Simulation summary

Hf3TiNb2N6 (space group C2/m), -1.5% uniaxial strain along [001] by r2SCAN → mean atomic volume 10.9 Å3/atom
Si4C3Ge (space group Cm) by PBEsol → mean atomic volume 12.5 Å3/atom
AlInO3 (space group R3c, No. 161), biaxial ε_∥ = -0.8%, (0001) plane by PET-OMAD-S (machine-learned potential) → mean atomic volume 10.1 Å3/atom
tetragonal BaTiO3 (space group P4mm) by r2SCAN → mean atomic volume 13.0 Å3/atom; vs measured: volume 12.85 Å³/atom (diffraction)